First-principles data

Task: estimate the r²SCAN result for CoMnScSbO6 (R3).
Answer: volume 11.3 Å³ per atom

Q: What does r²SCAN give for Nb2ReRuAu2 (P4mm)?
A: The volume is 16.6 Å³ per atom.

Task: estimate the rev-vdW-DF2 result for MoTeSe (P2_1/c).
Answer: volume 23.8 Å³ per atom

Task: estimate the r²SCAN result for Ta2WPd (P4/nmm).
Answer: volume 16.6 Å³ per atom

Q: What does r²SCAN give for MgPdSe2 (P4_2/mmc)?
A: The volume is 24.2 Å³ per atom.

Q: What does HSE give for Mg7Mn2O10 (C2)?
A: The volume is 9.7 Å³ per atom.

Q: What does r²SCAN give for Ba8Cd8O15(O2) (P1) (no spin)?
A: The volume is 16.9 Å³ per atom.

Task: estimate the HSE result for Sr2CaTeO6 (P21/c).
Answer: volume 13.9 Å³ per atom
In the lab, it shows a volume of 13.91 Å³/atom (diffraction).

Task: estimate the r²SCAN+U result for mercury(II) metavanadate (C2/m).
Answer: volume 12.6 Å³ per atom
Measurements on HgV2O6 (Pbca) find a volume of 11.81 Å³/atom (diffraction).

Task: estimate the r²SCAN result for Mo7MnGe8Si8 (I4mm).
Answer: volume 14.1 Å³ per atom

Q: What does r²SCAN+rVV10 give for Pd3Pb2Te2 (Pmmn)?
A: The volume is 23.6 Å³ per atom.
In the lab, it shows a volume of 23.04 Å³/atom (diffraction).

Task: estimate the rev-vdW-DF2 result for Lu3Ru2In (Cmcm).
Answer: volume 20.1 Å³ per atom